Simulation summary

compound, symmetry, case, theory, remark, result, experiment
Ag2BrCl, P4/mmm, -, GFN1-xTB (tight binding), -, mixing energy relative to AgCl and AgBr in the Fm-3m structure -3.246 meV/atom, -
rutile-type SiO2, -, "Al at the Si position (Al(Si)), 1 of 16 replaced", GGA-PBE, -, lattice constant a 4.243 Å; cell length c 2.704 Å; mean distance between the dopant and its 6 nearest neighbours 1.872 Å; relative variation of the volume per atom 0.854 %, -
SiSe2, Ibam, "neutral Se antisite on the Si site (Se(Si)), in the silicon-rich limit, using a cell of 36 atoms", LDA, doubtful: it includes the strain energy of another functional's geometry, ΔEf 3.09 eV, -
Hf4Zr4SiCN6, P2/m, -, r²SCAN, doubtful: it includes the strain energy of another functional's geometry, enthalpy of formation -1.58 eV/atom, -
SnSSe, P63mc, "As substituting for Se, under +0.75% of biaxial strain in the (0001) plane (on the ordered crystal's own axes), 1 in 8", r²SCAN+D3(BJ), doubtful: it includes the strain energy of another functional's geometry, substitutional energy 1.89 eV, -
Ge2BiSbTe5, Cm, -, GGA-PBEsol, doubtful: the cell and its end members may not have kept one structure, mixing energy relative to Ge2Sb2Te5 and Ge2Bi2Te5 in the Cm structure 0.851 meV/atom, -
RuNiAl6 intermetallic, P-6m2, "(11-20) surface plane, 6.3 Å thick film", r²SCAN, -, E_vac − EF 4.53 eV, -
Ni2B (nickel boride), I4/mcm, "(101) surface plane, 6.4 Å thick film", PET-OMat-S (machine-learned potential), -, surface energy per unit area 2.28 J/m², -
CdZnSe2 (cadmium zinc selenide), R3m, "Ga at the Cd position (Ga(Cd)), 1 of 7 replaced", GGA-PBE, -, substitutional energy 0.74 eV, -
TaWSSe3, P3m1, "Nb at the W position (Nb(W)), Nb doping level: 25%", PBE+D3(BJ), -, mean density of states in a window of roughly ±0.4 eV centred on EF 0.473 states/eV per atom, -
Zr2CN, R-3m, "(10-10) surface plane, 3.8 Å thick film", GGA-PBEsol, -, E_vac − EF 2.59 eV, -
VNiSi (vanadium nickel silicide), F-43m, "(110) surface plane, 7.8 Å thick film", WC, doubtful: it includes the strain energy of another functional's geometry, surface energy per unit area 2.30 J/m², -
Fe3Pt, -, "(111) film, about 9 Å thick", r²SCAN, -, total magnetic moment per atom 2.36 μB per atom, -
3R-CaSi2, -, "Ga at the Si position (Ga(Si)), 1-in-32 doping, with -1.2% equibiaxial strain parallel to (0001)", LDA, doubtful: it includes the strain energy of another functional's geometry, substitutional energy 0.20 eV, -
CdAs2 (cadmium arsenide), I4_122, -, r²SCAN, -, computed band-gap energy 0.62 eV, band gap = 1.0 eV (298 K)
ScInSb4Se8Br2, -, ultrathin sheet, PET-OMAD-S (machine-learned potential), -, alloy formation energy referenced to the corresponding InSb2Se4Br and ScSb2Se4Br sheets 5.909 meV/atom, -
MgIn intermetallic, Amm2, -, GGA-PBE, -, volume per atom 24.4 Å³/atom, MgIn (P4/mmm): volume = 23.03 Å³/atom (diffraction)
3R-MoS2, R3m, "ultrathin sheet, 4 layers thick", rev-vdW-DF2, doubtful, ionization energy 5.27 eV, "MoS2 (2H monolayer, P63/mmc): ionisation energy = 6.02 eV (monolayer, UPS)"
MgGeN2, P3m1, "(11-20) surface, 8.1 Å film", r²SCAN+D3(BJ), -, ionization energy 5.05 eV, -
HfSn3Ge2Si2O16, P1, -, MACE-MPA-0 (machine-learned potential), -, polycrystalline shear modulus in the Voigt-Reuss-Hill approximation 15.38 GPa; VRH-averaged elastic modulus E 34.05 GPa; frequency of the highest optical mode at Γ in the computed cell 961.3 cm⁻¹, -
B2O3, R-3c, -, r²SCAN+rVV10, doubtful, directionally averaged hole effective mass (harmonic mean) 1.872 m₀, -
Ag3Cu5O4 (silver copper oxide), P2/m, "Na at the Ag position (Na(Ag)) (site 2 of 3), 1 of 6 replaced", GGA-PBE, -, lattice constant a 4.321 Å; unit-cell parameter b 6.091 Å; cell length c 7.002 Å; mean distance between the dopant and its 2 nearest neighbours 2.163 Å; relative variation of the volume per atom 0.405 %, -
CuGaW2O8 (copper gallium tungsten oxide), P2, "neutral Cu antisite on the W site (Cu(W)) (6-fold site), 24-atom simulation cell", r²SCAN, -, total spin moment per cell 1 μB; largest atomic spin magnetic moment 0.967 μB, -
ZrTi3S4O4, Cm, -, GGA-PBEsol, -, mass per unit volume 3.101 g/cm^3; mean nearest-neighbour distance 2.024 Å; lattice constant a 12.96 Å; unit-cell parameter b 3.699 Å; cell length c 11.31 Å; conventional-cell β 122.5 deg, -